Task: estimate the PET-OMAD-S+D3(BJ) (machine-learned potential) result for InGa3Te4 (P3m1).
Answer: C44 15.81 GPa and VRH Poisson's ratio 0.261

Q: What does PET-OMat-S+D3(BJ) (machine-learned potential) give for ZnSnS3 (P3m1) (initial symmetry P3m1)?
A: The C44 is 6.12 GPa.

Q: What does DFT (PBEsol) give for fcc ruthenium?
A: The C44 is 272.7 GPa, the VRH Poisson's ratio is 0.246, the longitudinal wave velocity of the polycrystalline aggregate is 6.995 km s⁻¹, the polycrystalline transverse sound velocity is 4.059 km s⁻¹ and the θ_D from the mean sound velocity is 565.0 K.
In experiments on Ru (A3, P63/mmc), the Debye temperature is 580 K. In experiments on Ru (P63/mmc), the longitudinal speed of sound is 6.534 km/s (298 K). In experiments on Ru (hcp, P63/mmc), the Poisson's ratio is 0.25 (298 K, annealed) and the transverse speed of sound is 3740 m/s.

Task: estimate the RPBE result for Pt (Fm-3m).
Answer: C44 60.04 GPa, VRH Poisson's ratio 0.397, longitudinal wave velocity of the polycrystalline aggregate 3.808 km s⁻¹, polycrystalline transverse sound velocity 1.577 km s⁻¹ and θ_D from the mean sound velocity 211.3 K
Experiment gives Pt (Fm-3m) a C44 of 76 GPa (fcc), a Poisson's ratio of 0.39 (298 K), a longitudinal speed of sound of 3.96 km/s (298 K), a transverse speed of sound of 1730 m/s (293 K) and a Debye temperature of 240 K (compiled low-temperature limit).

Q: What does DFT (PBEsol) give for rock salt lanthanum monosulfide (Fm-3m)?
A: The C44 is 23.58 GPa, the VRH Poisson's ratio is 0.292, the longitudinal wave velocity of the polycrystalline aggregate is 5.065 km s⁻¹, the polycrystalline transverse sound velocity is 2.743 km s⁻¹ and the θ_D from the mean sound velocity is 313.8 K.
Measurements on it find a Debye temperature of 276 K (calorimetric, low-temperature specific heat).

Q: What does GFN1-xTB (tight binding) give for Ga2AlP3 (P3m1)?
A: The C44 is 33.63 GPa.

Q: What does PET-OMAD-S (machine-learned potential) give for InGaAs2N4 (P3m1)?
A: The C44 is 34.20 GPa and the VRH Poisson's ratio is 0.441.

Q: What does PET-MAD-S 1.6+D3(BJ) (machine-learned potential) give for W2Mo2Se7Te (P3m1)?
A: The C44 is 7.98 GPa and the VRH Poisson's ratio is 0.231.